DFT results

## rhombohedral Ge2BiSbS5 in R3m, no. 160, [0001] axis strained uniaxially by -0.8%
rev-vdW-DF2 results
lattice parameter a: 3.874 Å
cell length c: 48.48 Å
crystal density: 5.030 g/cm3
average nearest-neighbor distance ⟨dNN⟩: 2.644 Å
shortest S–neighbor distance in the first coordination shell: 2.529 Å
longest S–neighbour distance in the first coordination sphere: 3.001 Å

## Ba3SnTi2O9 in P4/mmm
DFT (PBE) results
lattice parameter a: 4.092 Å
cell length c: 12.23 Å
crystal density: 6.250 g/cm3
average nearest-neighbor distance ⟨dNN⟩: 2.186 Å
shortest Sn–neighbor distance in the first coordination shell: 2.046 Å
longest Sn–neighbour distance in the first coordination sphere: 2.140 Å

## vacancy-ordered double perovskite Cs2TeCl6
DFT (PBEsol) results
lattice parameter a: 10.43 Å
crystal density: 3.553 g/cm3
average nearest-neighbor distance ⟨dNN⟩: 2.798 Å
shortest Cl–neighbor distance in the first coordination shell: 2.545 Å
longest Cl–neighbour distance in the first coordination sphere: 2.545 Å
measured: a = 10.47 Å (K2PtCl6 type (J1_1)), density = 3.5 g/cm³ (K2PtCl6 type, 298 K, pycnometry in CCl4)

## La2FeTl10 in I4/mmm
DFT (PBE) results
lattice parameter a: 4.787 Å
cell length c: 36.44 Å

## orthorhombic Ni2Pd3PtFe2 in Pmm2, no. 25, (001)-plane biaxial strain: -0.8%
DFT (PBEsol) results
lattice parameter a: 3.687 Å
unit cell dimension b: 3.722 Å
cell length c: 7.517 Å
crystal density: 11.97 g/cm3
average nearest-neighbor distance ⟨dNN⟩: 2.579 Å
shortest Pd–neighbor distance in the first coordination shell: 2.536 Å

## tetragonal ZnCdCs6Br10 in I-42m, no. 121
DFT (PBE) results
lattice parameter a: 9.889 Å
cell length c: 15.79 Å
crystal density: 3.816 g/cm3
average nearest-neighbor distance ⟨dNN⟩: 3.046 Å
shortest Br–neighbor distance in the first coordination shell: 2.441 Å
longest Br–neighbour distance in the first coordination sphere: 4.556 Å

## rhombohedral Ge3Si in R3m, no. 160, (11-20)-plane biaxial strain: -2.4%
DFT (PBEsol) results
lattice parameter a: 3.918 Å
cell length c: 18.98 Å
crystal density: 4.768 g/cm3
average nearest-neighbor distance ⟨dNN⟩: 2.379 Å
shortest Si–neighbor distance in the first coordination shell: 2.365 Å
longest Si–neighbour distance in the first coordination sphere: 2.410 Å

## Fe2Co2BC in Pm, +1.5% uniaxial strain along [100]
DFT (PBEsol) results
lattice parameter a: 4.421 Å
unit cell dimension b: 2.827 Å
cell length c: 4.436 Å
crystal density: 7.561 g/cm3
average nearest-neighbor distance ⟨dNN⟩: 1.889 Å
shortest C–neighbor distance in the first coordination shell: 1.865 Å

## KRbSeBr6 in I-4m2
DFT (PBE) results
lattice parameter a: 7.624 Å
cell length c: 10.76 Å
crystal density: 3.627 g/cm3
average nearest-neighbor distance ⟨dNN⟩: 2.871 Å

## monoclinic Ti3HfO8 in P2/m, no. 10, (001)-plane biaxial strain: -1.2%
DFT (PBE) results
lattice parameter a: 4.635 Å
unit cell dimension b: 3.012 Å
cell length c: 9.528 Å
crystal density: 5.619 g/cm3
average nearest-neighbor distance ⟨dNN⟩: 1.980 Å
shortest Ti–neighbor distance in the first coordination shell: 1.967 Å

## monoclinic In3Sc2YN6 in Cm, no. 8
DFT (PBE) results
lattice parameter a: 17.02 Å
unit cell dimension b: 3.328 Å
cell length c: 5.761 Å
crystal density: 6.553 g/cm3
average nearest-neighbor distance ⟨dNN⟩: 2.299 Å
angle between the a and c axes of the conventional cell: 109.4 °

## trigonal Zn2SSe in P3m1, no. 156, (0001)-plane biaxial strain: -3.6%
DFT (PBEsol) results
lattice parameter a: 3.742 Å
cell length c: 19.53 Å
crystal density: 5.084 g/cm3
average nearest-neighbor distance ⟨dNN⟩: 2.319 Å
shortest Se–neighbor distance in the first coordination shell: 2.374 Å
longest Se–neighbour distance in the first coordination sphere: 2.428 Å

## AlB3N3P in P3m1, at 1.5 GPa
PBE+D3(BJ) results
lattice parameter a: 2.564 Å
cell length c: 11.48 Å
crystal density: 3.362 g/cm3
average nearest-neighbor distance ⟨dNN⟩: 1.672 Å
shortest B–neighbor distance in the first coordination shell: 1.558 Å
longest B–neighbour distance in the first coordination sphere: 1.609 Å

## hexagonal WC in P63mc, no. 186, (0001)-plane biaxial strain: -2%
r2SCAN meta-GGA results
lattice parameter a: 3.096 Å
cell length c: 12.01 Å
crystal density: 13.05 g/cm3
average nearest-neighbor distance ⟨dNN⟩: 1.998 Å
shortest C–neighbor distance in the first coordination shell: 1.996 Å
longest C–neighbour distance in the first coordination sphere: 2.054 Å
measured: unstrained WC (P-6m2): density = 15.63 g/cm³ (given as specific gravity)

## trigonal Zn3MgS4 in P3m1, no. 156, [0001] axis strained uniaxially by -1.2%
DFT (PBEsol) results
lattice parameter a: 3.845 Å
cell length c: 12.45 Å
crystal density: 3.632 g/cm3
average nearest-neighbor distance ⟨dNN⟩: 2.327 Å
shortest Mg–neighbor distance in the first coordination shell: 2.384 Å
longest Mg–neighbour distance in the first coordination sphere: 2.438 Å

## YSc2In2N5 in Immm, -0.8% biaxial strain in the (001) plane
DFT (PBE) results
lattice parameter a: 3.275 Å
unit cell dimension b: 4.670 Å
cell length c: 16.55 Å
crystal density: 6.280 g/cm3
average nearest-neighbor distance ⟨dNN⟩: 2.282 Å
shortest N–neighbor distance in the first coordination shell: 2.230 Å

## trigonal SnSi5C6 in P3m1, no. 156, [0001] axis strained uniaxially by +0.8%
DFT (PBE) results
lattice parameter a: 3.175 Å
cell length c: 15.79 Å
crystal density: 3.989 g/cm3
average nearest-neighbor distance ⟨dNN⟩: 1.915 Å
shortest C–neighbor distance in the first coordination shell: 1.858 Å
longest C–neighbour distance in the first coordination sphere: 2.065 Å

## Cr2TeO6 in P42/mnm, -0.75% biaxial strain in the (001) plane
DFT (PBE) results
remark: not the ground state
lattice parameter a: 4.561 Å
cell length c: 9.194 Å
crystal density: 5.689 g/cm3
average nearest-neighbor distance ⟨dNN⟩: 1.969 Å
shortest Te–neighbor distance in the first coordination shell: 1.965 Å
longest Te–neighbour distance in the first coordination sphere: 1.969 Å
measured: unstrained Cr2TeO6 (P42/mnm): a = 4.545, c = 8.995 Å (4 K, neutron powder diffraction)

## tetragonal Mo2WTaSi8 in I-4m2, no. 119
DFT (PBE) results
lattice parameter a: 4.577 Å
cell length c: 15.92 Å
crystal density: 7.781 g/cm3
average nearest-neighbor distance ⟨dNN⟩: 2.636 Å
shortest Mo–neighbor distance in the first coordination shell: 2.636 Å
longest Mo–neighbour distance in the first coordination sphere: 2.669 Å

## tetragonal CdPbH4 in P4/mmm, no. 123, at 8 GPa
DFT (PBE) results
lattice parameter a: 3.609 Å
cell length c: 5.198 Å
crystal density: 7.938 g/cm3
average nearest-neighbor distance ⟨dNN⟩: 2.188 Å
shortest H–neighbor distance in the first coordination shell: 2.169 Å
longest H–neighbour distance in the first coordination sphere: 2.791 Å

## orthorhombic SnV3Nb3Ge in Pmm2, no. 25
DFT (PBE) results
lattice parameter a: 5.091 Å
unit cell dimension b: 5.135 Å
cell length c: 4.997 Å
crystal density: 7.917 g/cm3
average nearest-neighbor distance ⟨dNN⟩: 2.529 Å
shortest Sn–neighbor distance in the first coordination shell: 2.828 Å

## trigonal GeSb2Te4
DFT (PBE) results
lattice parameter a: 4.326 Å
cell length c: 39.37 Å
crystal density: 6.453 g/cm3
average nearest-neighbor distance ⟨dNN⟩: 3.023 Å
measured: a = 4.24, c = 41.125 Å (stable, layered), density = 6.467 g/cm³ (stable, layered, calculated from lattice parameters)

## orthorhombic AuO2 in Cmcm, no. 63, [100] axis strained uniaxially by +1.6%
PBE+D3(BJ) results
lattice parameter a: 3.091 Å
unit cell dimension b: 10.58 Å
cell length c: 5.086 Å
crystal density: 9.143 g/cm3
average nearest-neighbor distance ⟨dNN⟩: 1.995 Å
shortest O–neighbor distance in the first coordination shell: 1.993 Å

## tetragonal TiAl2PbO6 in I-42m, no. 121, at 5 GPa
DFT (PBE) results
lattice parameter a: 5.240 Å
cell length c: 7.379 Å
crystal density: 6.639 g/cm3
average nearest-neighbor distance ⟨dNN⟩: 1.974 Å
shortest O–neighbor distance in the first coordination shell: 1.845 Å
longest O–neighbour distance in the first coordination sphere: 1.995 Å

## Cd2STe in R3m, +1% uniaxial strain along [1-100]
DFT (PBEsol) results
lattice parameter a: 4.381 Å
cell length c: 42.70 Å
crystal density: 5.437 g/cm3
average nearest-neighbor distance ⟨dNN⟩: 2.623 Å
shortest Cd–neighbor distance in the first coordination shell: 2.517 Å
longest Cd–neighbour distance in the first coordination sphere: 2.811 Å

## K2Hg3Ge2S8 in C2, +3% uniaxial strain along [100]
DFT (PBEsol) results
lattice parameter a: 9.905 Å
unit cell dimension b: 8.195 Å
cell length c: 9.630 Å
crystal density: 4.610 g/cm3
average nearest-neighbor distance ⟨dNN⟩: 2.388 Å
shortest S–neighbor distance in the first coordination shell: 2.178 Å
measured: K2Hg3Ge2S8 (C2): a = 9.595, b = 8.361, c = 9.664 Å (single crystal, 293 K, single-crystal X-ray diffraction, on the paper's own axes); unstrained K2Hg3Ge2S8 (orthorhombic, Aea2): density = 4.674 g/cm³ (calculated from X-ray cell)

## trigonal AlGa3In2Sb6 in P3m1, no. 156, (0001)-plane biaxial strain: -0.5%
r2SCAN meta-GGA results
lattice parameter a: 4.405 Å
cell length c: 21.99 Å
crystal density: 5.377 g/cm3
average nearest-neighbor distance ⟨dNN⟩: 2.688 Å
shortest Al–neighbor distance in the first coordination shell: 2.673 Å
longest Al–neighbour distance in the first coordination sphere: 2.687 Å

## tetragonal NiPt2Ru in P4/mmm, no. 123, [110] axis strained uniaxially by -3.6%
DFT (PBEsol) results
lattice parameter a: 3.711 Å
cell length c: 3.855 Å
crystal density: 17.21 g/cm3
average nearest-neighbor distance ⟨dNN⟩: 2.573 Å
shortest Pt–neighbor distance in the first coordination shell: 2.573 Å
longest Pt–neighbour distance in the first coordination sphere: 2.675 Å

## In2GeHfO7 in Cm
DFT (PBEsol) results
lattice parameter a: 6.680 Å
unit cell dimension b: 8.908 Å
cell length c: 5.280 Å
crystal density: 6.382 g/cm3
average nearest-neighbor distance ⟨dNN⟩: 1.888 Å
angle between the a and c axes of the conventional cell: 101.0 °

## orthorhombic In6PNAs4 in Pmm2, no. 25
DFT (PBEsol) results
lattice parameter a: 4.142 Å
unit cell dimension b: 12.56 Å
cell length c: 5.813 Å
crystal density: 5.677 g/cm3
average nearest-neighbor distance ⟨dNN⟩: 2.450 Å
shortest As–neighbor distance in the first coordination shell: 2.603 Å

## monoclinic In2PSb in Cm, no. 8
DFT-LDA results
lattice parameter a: 6.195 Å
unit cell dimension b: 5.528 Å
cell length c: 6.179 Å
crystal density: 6.880 g/cm3
average nearest-neighbor distance ⟨dNN⟩: 2.672 Å
angle between the a and c axes of the conventional cell: 119.3 °

## rhombohedral MnHf3Y4O14 in R-3m, no. 166
PBE+U results
lattice parameter a: 7.351 Å
cell length c: 17.94 Å